compound  symmetry  system  method  result  measured
GaAlSb2 (gallium aluminum antimonide)  P-4m2  -  LDA  theoretical min. direct gap 0.575 eV  -
TlSiP  R3m  -  HSE06  theoretical min. direct gap 0.406 eV  -
Ba2Te2SeS  P1  biaxially strained by -1.2% in the (001) plane  evGW0@r2SCAN  theoretical min. direct gap 2.164 eV  -
Al5P3As2  R3m  -2.4% biaxial strain in the (0001) plane  SCAN0  theoretical min. direct gap 3.915 eV  -
SnGe2N4  Imma  biaxially strained by +1.5% in the (010) plane  HSE06  theoretical min. direct gap 1.928 eV  -
InAlP2 (indium aluminum phosphide)  P3m1  ε_[0001] = -2.25%, uniaxial  M08-SO  theoretical min. direct gap 4.305 eV  In0.5Al0.5P (zincblende random alloy, F-43m): smallest direct gap 2.6 eV (film, low-temperature optical absorption)
AlZn2SbSO5  P1  -  HLE17  theoretical min. direct gap 1.415 eV  -
ZnTiO3 (zinc titanium oxide)  Cmc21  -  OFR2  theoretical min. direct gap 2.583 eV  ZnTiO3 (R-3): band gap 3.1 eV
TiSiO4  I-4  +3% biaxial strain parallel to (001), zero out-of-plane strain  GW (G₀W₀@HSE06)  theoretical min. direct gap 7.572 eV  -
SrAg2PbCl6 (strontium silver lead chloride)  R-3  at p = 1.5 GPa  HSE06  theoretical min. direct gap 4.819 eV  -
GeClI  Pnma  fixed SnClI cell  GLLB-SC  theoretical min. direct gap 3.626 eV  -
MgCd2ZnO4 (magnesium cadmium zinc oxide)  R3m  [0001], [11-20] shear strain component = +5.4%  HSE06  theoretical min. direct gap 1.526 eV; E_strained − E_unstrained 2.599 meV atom⁻¹; shear component of the stress tensor 1.103 GPa  -
ZnTe  F-43m  +0.8% uniaxial strain along [111]  DD-r2SCANH  theoretical min. direct gap 2.448 eV  unstrained ZnTe (F-43m): band gap 2.26 eV (bulk)
TlAsF6  R-3  biaxially strained by -1.5% in the (11-20) plane  LDA  theoretical min. direct gap 4.765 eV  -
In3Ga3SSe5  Cm  -  BEEF-vdW  theoretical min. direct gap 0.790 eV  -
Zn2Cd3SSe4  Imm2  -  HSE06  theoretical min. direct gap 1.948 eV  -